DFT results

AlB2-type ZrB2, ε_biax = -2.4% in the (11-20) plane / PET-OMat-S (machine-learned potential) (remark: without LO-TO splitting) / highest zone-center phonon frequency 815 cm⁻¹
TaMoCS (No. 156) / DFT (PBEsol) (remark: without LO-TO splitting) / highest zone-center phonon frequency 586 cm⁻¹
LuPd2Sb (Fm-3m) / DFT (PBEsol) (remark: without LO-TO splitting) / highest zone-center phonon frequency 131 cm⁻¹
hcp Ag, ε_biax = +1% in the (0001) plane / DFT (PBE) (remark: without LO-TO splitting) / highest zone-center phonon frequency 173 cm⁻¹
delafossite CuAlO2 (R-3m), +1% biaxial strain in the (0001) plane, other dimensions held / PET-OMAD-S (machine-learned potential) (remark: without LO-TO splitting) / highest zone-center phonon frequency 734 cm⁻¹ [measured: unstrained CuAlO2 (delafossite, R-3m): highest zone-centre phonon 767 cm⁻¹ (powder, Raman spectroscopy)]
In2GaN3 (P-3m1), +2% biaxial strain in the (0001) plane / GFN1-xTB (tight binding) (remark: without LO-TO splitting) / highest zone-center phonon frequency 349 cm⁻¹
rock-salt PbTe, ε_biax = +1% in the (001) plane / DFT (PBEsol) (remark: without LO-TO splitting) / highest zone-center phonon frequency 46 cm⁻¹ [measured: unstrained PbTe (rocksalt, Fm-3m): highest zone-centre phonon 25.81 cm⁻¹ (single crystal, 100 K, inelastic neutron scattering)]
B2 YMg / DFT (PBEsol) (remark: without LO-TO splitting) / highest zone-center phonon frequency 229 cm⁻¹
CdO (Fm-3m) / r2SCAN meta-GGA (remark: without LO-TO splitting) / highest zone-center phonon frequency 264 cm⁻¹ [measured: highest zone-centre phonon 262 cm⁻¹ (rocksalt, infrared measurements)]
D022 TiAl3, at 9 GPa / rVV10 (remark: without LO-TO splitting) / highest zone-center phonon frequency 388 cm⁻¹
rock-salt NaBr, at 1 GPa / DFT-LDA (remark: without LO-TO splitting) / highest zone-center phonon frequency 170 cm⁻¹ [measured: NaBr (Fm-3m): highest zone-centre phonon 135 cm⁻¹ (film, far-infrared transmission)]
NbW3 (No. 123) / PET-MAD-S 1.6 (machine-learned potential) (remark: without LO-TO splitting) / highest zone-center phonon frequency 229 cm⁻¹
rock-salt CaO / DFT (PBEsol) (remark: without LO-TO splitting) / highest zone-center phonon frequency 276 cm⁻¹ [measured: highest zone-centre phonon 311 cm⁻¹]
CrB-type CaSi (No. 63), (001) in-plane biaxial strain of +1.6%, no out-of-plane cell relaxation / DFT (PBEsol) (remark: without LO-TO splitting) / highest zone-center phonon frequency 376 cm⁻¹ [measured: CaSi (Cmcm): highest zone-centre phonon 355.9 cm⁻¹ (film, micro-Raman at room temperature)]
Pd2AuSbSn (P3m1) / PET-MAD-S 1.6 (machine-learned potential) (remark: without LO-TO splitting) / highest zone-center phonon frequency 196 cm⁻¹
LaPd2Ga2 (No. 139) / PET-OMAD-S (machine-learned potential) (remark: doubtful: it relaxed to a cell whose proportions differ from the given one's by over 8%; without LO-TO splitting) / highest zone-center phonon frequency 202 cm⁻¹